DFT results

Task: estimate the EAM (force field) result for MoPt3 [#194].
Answer: mean atomic volume 15.5 Å^3/atom

Task: estimate the OFR2 result for VMn2Ge [#123] (biaxial ε∥ = -1.2%, (100) plane).
Answer: mean atomic volume 11.5 Å^3/atom

Task: estimate the DFT-r2SCAN result for Ca3La3As2PS3 [#8] (remark: doubtful).
Answer: electron effective mass m* 0.36 m_e

Q: What does rVV10 give for C10H14N4NiO10 [P-1] (at 6 GPa)?
A: The distance from C to its farthest first-shell neighbor is 1.492 angstrom and the volume change is -17.85 %.

Q: What does MACE-MPA-0 (machine-learned potential) give for Pd5Mg [#189]?
A: The shear modulus (VRH average) is 40.67 GPa, the Young's modulus (Voigt–Reuss–Hill average) is 110.0 GPa, the elastic modulus C11 is 182.9 GPa, the elastic modulus C12 is 109.5 GPa, the elastic modulus C13 is 78.04 GPa and the elastic modulus C33 is 217.2 GPa.

Q: What does DFT-r2SCAN give for orthorhombic BaSi2 [Pnma] (+1.2% biaxial strain in the (100) plane)?
A: The lattice parameter a is 8.944 angstrom, the cell parameter along the b axis is 6.830 angstrom, the c-axis lattice parameter is 11.73 angstrom, the density ρ is 3.587 g/cm3, the mean nearest-neighbour (NN) spacing is 2.732 angstrom and the minimum distance from Si to its nearest neighbors is 2.387 angstrom.
Experimentally, BaSi2 (Pnma) has a = 8.92, b = 6.75, c = 11.57 Å (diffraction, on the paper's own axes). Experimentally, unstrained BaSi2 (orthorhombic BaSi2 type, Pnma) has a density of 3.68 g/cm³.

Task: estimate the DFT-r2SCAN result for LiNbRuSi [#216].
Answer: lowest zone-centre optic mode frequency (negative when imaginary) 231.1 cm⁻¹

Task: estimate the SevenNet-l3i5 (machine-learned potential) result for CuNi2In [#119] (remark: without LO-TO splitting).
Answer: top zone-centre optical mode 223 cm⁻¹

Q: What does r²SCAN+D3(BJ) give for phosphorus trifluoride [#173] (at a pressure of 4 GPa)?
A: The mean atomic volume is 12.9 Å^3/atom.

Q: What does DFT (LDA) give for Ti3Sn [Pm-3m]?
A: The mean atomic volume is 16.8 Å^3/atom.

Q: What does r²SCAN+SOC give for Ti2V2C3N [#166]?
A: The formation energy per atom is -1.06 eV per atom.

Q: What does DFT-r2SCAN give for Na2MnSnO4 [#10] (ferromagnetic (100) planes stacked antiferromagnetically)?
A: The largest on-site spin moment is 4.512 μB and the energy difference ΔE with respect to the ferromagnetically initialised state is -4.52 meV per Mn atom.

Task: estimate the DFT-PBEsol result for MgFeO2 [#47].
Answer: net magnetization 0.00 Bohr magnetons per atom

Task: estimate the TM result for TiFe4Ir [#216] (parallel (FM) spin order).
Answer: net magnetization 1.30 Bohr magnetons per atom

Task: estimate the DFT-r2SCAN result for La4Bi3Te [#47].
Answer: D(E) averaged from about 0.4 eV below to about 0.4 eV above EF 0.349 states/eV per atom and energy relative to the ordered I4/mmm structure 2.259 meV atom⁻¹

Q: What does DFT-PBEsol give for UBiTe [#129] (biaxial ε∥ = +3%, (001) plane)?
A: The net magnetization is 0.89 Bohr magnetons per atom.
Measurements on unstrained UBiTe (P4/nmm) find a saturation moment per atom of 0.7333 μB (single crystal, along c, 2 K, VSM magnetisation against field).

Q: What does PET-OMat-S (machine-learned potential) give for Ru2Co11NiZn2 [I4/mmm] (-1% biaxial strain in the (001) plane)?
A: The strain energy per atom is 1.740 meV atom⁻¹ and the average in-plane stress (tensile positive) is -2.475 GPa.

Q: What does HSE06+D3 give for carbon dioxide [#62] (at a pressure of 4 GPa)?
A: The calculated band gap Eg is 8.66 eV.

Task: estimate the PET-MAD-S 1.6 (machine-learned potential) result for Mg2Cd5Te7 [#160] (biaxial ε∥ = +2.25%, (0001) plane).
Answer: mean atomic volume 35.7 Å^3/atom

Task: estimate the DFT-r2SCAN result for Nb5W [#65].
Answer: D(E) averaged from about 0.2 eV below to about 0.2 eV above EF 1.195 states/eV per atom

Q: What does DFT-HSE06 give for La2Fe2O3S2 [#139] (+2.4% uniaxial deformation along [110])?
A: The largest on-site spin moment is 3.605 μB.
Experiment gives unstrained La2Fe2O3S2 (anti-Sr2MnO2Mn2Sb2 type, tetragonal, I4/mmm) an ordered moment of 3.3 μB (for Fe, 1.8 K, neutron powder diffraction).

Task: estimate the MACE-MPA-0 (machine-learned potential) result for Ti3W2 [#166].
Answer: mean atomic volume 16.3 Å^3/atom

Q: What does DFT-PBEsol give for LaFe2Zn2C [#123] (remark: doubtful: the cell is unstable against strain in DFT)?
A: The bulk modulus is 149 GPa.

Task: estimate the vdW-DF2 result for Hf4TiBN4 [#87].
Answer: D(E) averaged from about 0.2 eV below to about 0.2 eV above EF 0.309 states/eV per atom

Task: estimate the rev-vdW-DF2 result for AgTe2O5 [#15] (biaxial ε∥ = +1.6%, (001) plane).
Answer: D(E) averaged from about 0.4 eV below to about 0.4 eV above EF 0.256 states/eV per atom, strain energy per atom 2.248 meV atom⁻¹ and average in-plane stress (tensile positive) 1.602 GPa

Q: What does DFT-PBEsol give for CrSn12 [#204]?
A: The D(E) averaged from about 0.4 eV below to about 0.4 eV above EF is 0.556 states/eV per atom, the spin polarization P close to the Fermi level is 2.95 %, the shear modulus (VRH average) is 9.78 GPa, the Young's modulus (Voigt–Reuss–Hill average) is 27.68 GPa, the elastic modulus C11 is 71.55 GPa and the elastic modulus C12 is 44.99 GPa.

Task: estimate the DFT-r2SCAN result for Sc3RhCo2 [#139] (ordered I4/mmm structure with 67% unlike-atom pairs).
Answer: spin polarization P close to the Fermi level 14.50 % and largest on-site spin moment 1.105 μB

Task: estimate the PET-MAD-S 1.6 (machine-learned potential) result for Sr2TaO4 [I4/mmm] (+1.5% uniaxial strain along [100]).
Answer: mean atomic volume 14.6 Å^3/atom

Q: What does DFT-HSE06 give for SrBi2O6 [#162] (at a pressure of 7.5 GPa)?
A: The lattice parameter a is 5.491 angstrom, the c-axis lattice parameter is 5.069 angstrom, the density ρ is 7.547 g/cm3, the mean nearest-neighbour (NN) spacing is 2.120 angstrom, the minimum distance from Sr to its nearest neighbors is 2.470 angstrom and the distance from Sr to its farthest first-shell neighbor is 2.470 angstrom.
Experimentally, SrBi2O6 (P-31m) at ambient pressure has a = 5.541, c = 5.34 Å (diffraction).

Task: estimate the DFT-PBEsol result for Au5Zn [#189] (-1.5% uniaxial deformation along [0001]).
Answer: mean atomic volume 16.7 Å^3/atom

Task: estimate the DFT-HSE06 result for Pt2Pb5 [#166].
Answer: elastic modulus C33 76.64 GPa, elastic modulus C44 26.80 GPa, polycrystalline Poisson's ratio ν (Hill average) 0.370, longitudinal acoustic velocity (polycrystalline average) 2.700 km/s, speed of sound (shear waves, polycrystal) 1.225 km/s and ΘD (elastic) 137.5 K

Q: What does SevenNet-l3i5 (machine-learned potential) give for PbTaNO2 [#99]?
A: The formation energy per atom is -1.58 eV per atom.